Computed values

Ruddlesden-Popper BaLa2Fe2O7 by r²SCAN+U (remark: without LO-TO splitting) -> highest optical phonon frequency at Γ 601 cm^-1
NaScSi2O6 (C2/c) by r²SCAN -> cell volume per atom 11.4 Å³ per atom; vs lab value: volume = 11.38 Å³/atom (298 K, diffraction)
Zn2SiO5 (Imm2) by r²SCAN -> band center of the strongest IR absorption 935 cm^-1, intensity of the strongest infrared line 664 km/mol, total integrated IR intensity 4018 km/mol, largest ωLO among the polar modes 1113 cm^-1
YMoB4 (Pbam) by r²SCAN -> max. phonon frequency 879 cm^-1, centroid of the phonon DOS 477 cm^-1, TD derived from the average phonon frequency 916 K, largest phonon band gap 58 cm^-1, zero-point vibrational energy (ZPVE) 88.8 meV atom⁻¹, specific heat at constant volume at 298 K 0.425 J/g·K
gallium niobate (Pnc2) by r²SCAN (remark: signs depend on the cell's orientation) -> piezoelectric coefficient d15 -27.9 pC/N, piezoelectric coefficient d24 28.1 pC/N, piezoelectric coefficient d31 0.3 pC/N, piezoelectric coefficient d32 1.9 pC/N, piezoelectric coefficient d33 -2.0 pC/N
MgCu2 (Fd-3m) by r²SCAN -> ωp 7.7 eV, Fermi-surface rms of the electron group velocity 0.93 ×10⁶ m/s, ω_log 17 meV, λ-weighted rms phonon frequency √⟨ω²⟩ 20 meV, EPC constant λ × second moment of the phonon energy ⟨ω²⟩ 100 meV², median phonon energy weighted by α²F(ω)/ω 18 meV
InCrO3 (Pnma), at 600 K by r²SCAN+U -> third-order anharmonic force in classically sampled thermal configurations as a percent of the harmonic force 20, four-phonon percentage of the total scattering rate of heat-carrying phonons 22, Wigner coherence term as a percentage of total κL 31
Cu4NiSi2S7 (P1), at 300 K by r²SCAN -> a-axis κph within one 100 nm crystallite 2.2 W/m-K, phonon thermal conductivity in the b direction inside one 100 nm grain 2.1 W/m-K, lattice thermal conductivity along the c axis within a single 100 nm grain 2.1 W/m-K
BaSiAs2 (I-42d) by r²SCAN and r²SCAN+rVV10 -> static dielectric constant 15.8
Au3Sb2F18 (P21/c) by r²SCAN+rVV10 and HSE06 -> optical dielectric constant 2.61, ionic dielectric constant 2.14, refr. index 1.62, optical birefringence 0.163, normal-incidence reflectivity from ε∞ 0.055, electronic polarisability 26.7 Å³ per formula unit
B27 titanium monosilicide, conduction electrons by HSE06 + spin-orbit coupling -> Seebeck coefficient at 900 K and a carrier concentration of 1e+18 cm⁻³ -18 uV/K, Seebeck coefficient at 900 K and a carrier concentration of 1e+19 cm⁻³ -18 uV/K, Seebeck coefficient at 900 K and a carrier concentration of 1e+20 cm⁻³ -20 uV/K, Seebeck coefficient at 900 K and a carrier concentration of 1e+21 cm⁻³ -36 uV/K
TbNi(SO4)(OH)3 (Pnma) by r²SCAN+U (remark: without LO-TO splitting) -> highest optical phonon frequency at Γ 3641 cm^-1